Calculated properties

| Formula | Space group | Case | Theory | Remark | Result | experimental value |
|---|---|---|---|---|---|---|
| CuGe12Si16P3 | P1 | (010) surface | DFT (r2SCAN) | - | surface energy 1.20 J/m2 | - |
| Ca6Zr7Tc(BO3)14 | R-3 | - | DFT (r2SCAN) | - | volume 11.2 Å³/atom | - |
| SbO2(OH)·H2O | Pc | - | r2SCAN+rVV10 | - | formation energy -1.26 eV/atom | - |
| intermetallic Rb$_{2}$Pt$_{2}$In(001) surface | Immm | - | r2SCAN+rVV10 | - | surface energy 0.31 J/m2 | - |
| Ba$_{11}$BiCu$_{6}$W$_{6}$O$_{36}$ | P1 | - | hybrid DFT (HSE06) | - | density 7.69 g/cm³; energy above competing phases 38 meV/atom | - |
| C$_{16}$H$_{17}$O$_{2}$N(101) surface | P2$_{1}$ | - | r2SCAN+D4 | - | surface energy 0.14 J/m2 | - |
| α-zinc orthovanadate | - | - | r2SCAN+U | - | magnetic moment 0.00 μB/atom | - |
| D022 TaPd3 | I4/mmm | - | DFT (r2SCAN) | - | shear modulus 93 GPa; Young's modulus 245 GPa | - |
| CoNb$_{11}$As$_{4}$Te$_{12}$ | Pm | - | DFT (r2SCAN) | - | calculated band gap 0.00 eV | - |
| potassium hexafluorovanadate(V) | Ia$\bar{3}$ | - | DFT (r2SCAN) | - | density 2.77 g/cm³; energy above competing phases 10 meV/atom; cohesive energy 4.41 eV/atom | - |
| Ba10CuB5N12(110) surface | P4/mmm | - | DFT (r2SCAN) | perhaps lowered by a distortion | surface energy 1.52 J/m2 | - |
| palladium copper antimonide PdCuSb$_{2}$ | P$\bar{3}$m1 | (10$\bar{1}$0)-oriented surface | DFT (r2SCAN) | - | surface energy 0.64 J/m2 | - |
| barium magnesium selenide Ba$_{2}$MgSe$_{3}$ | Pnma | - | r2SCAN+rVV10 | - | volume 30.6 Å³/atom | - |
| Ir3Si7 | Im-3m | - | DFT (r2SCAN) | - | density 8.70 g/cm³; energy above competing phases 60 meV/atom; cohesive energy 5.88 eV/atom | - |
| tetraarsenic tetrasulfide | C2/c | - | r2SCAN+D4 | - | calculated least direct gap 2.09 eV | - |
| intermetallic Hf$_{6}$AgHg(321) surface | Pm$\bar{3}$ | - | r2SCAN+rVV10 | - | surface energy 2.24 J/m2 | - |
| aluminum tantalum selenide AlTa$_{52}$Se$_{27}$ | I4 | - | r2SCAN+D4 | - | magnetic moment 0.00 μB/atom | - |
| intermetallic Pr$_{4}$Th$_{3}$Ni$_{3}$ | P6$_{3}$mc | - | DFT (r2SCAN) | - | density 8.91 g/cm³; energy above competing phases 29 meV/atom; states at Fermi level 0.92 per eV per atom | - |
| Ca$_{2}$BiAt | P6$_{3}$/mmc | - | r2SCAN+rVV10 | - | density 5.69 g/cm³; energy above competing phases 19 meV/atom | - |
| Rb2Na4Ba6Sr3Te12 | P-3m1 | (0001) surface | HSE06, as a correction to r2SCAN+rVV10 | - | ionisation energy by HSE06 at the most stable face 1.74 eV; electron affinity by HSE06 -0.88 eV | - |
| Sc$_{2}$B$_{2}$I | P6$_{3}$/mmc | - | DFT (r2SCAN) | - | formation energy -0.71 eV/atom | - |
| sodium magnesium antimonide NaMgSb | P4/nmm | - | r2SCAN+rVV10 | - | volume 27.0 Å³/atom | volume 27.57 Å³/atom (diffraction) |
| calcium copper bismuth phosphide Ca$_{8}$Cu$_{8}$BiP$_{7}$ | P$\bar{6}$m2 | - | DFT (r2SCAN) | - | shear modulus 51 GPa; Young's modulus 125 GPa | - |
| Li$_{2}$CdSiTe$_{2}$S$_{2}$ | C2 | - | DFT (r2SCAN) | - | formation energy -0.86 eV/atom | - |
| barium aluminum silicide BaAl$_{5}$Si$_{2}$ | P4/mmm | - | DFT (PBEsol) | - | density 3.33 g/cm³; energy above competing phases 110 meV/atom; states at Fermi level 0.48 per eV per atom | - |
| spinel cobalt rhodite | - | - | r2SCAN+U | - | volume 11.1 Å³/atom | - |
| NiCu4Ge | P4/nmm | - | DFT (r2SCAN) | - | volume 11.8 Å³/atom | - |
| In4GeTe3S | Pa-3 | - | r2SCAN+rVV10 | - | formation energy -0.43 eV/atom | - |
| copper magnesium oxide Cu$_{6}$MgO$_{8}$ | Fm$\bar{3}$m | - | DFT (r2SCAN) | the magnetic order is undecided | magnetic moment 0.13 μB/atom | - |
| MgZn5BeAl10GeO24 | Cm | - | hybrid DFT (HSE06) | - | calculated band gap 5.76 eV | - |
| intermetallic NaPd$_{6}$Ag | P6$_{3}$/mmc | - | DFT (r2SCAN) | the magnetic order is undecided | largest atomic moment 0.20 μB; magnetisation 0.11 T; size of the spin polarisation at Fermi level 3 %; lead of parallel spins over the best other order 1 meV per magnetic atom | - |
| Hg$_{3}$Si$_{4}$O$_{8}$(0001) surface | R$\bar{3}$m | - | DFT (r2SCAN) | - | surface energy 0.04 J/m2 | - |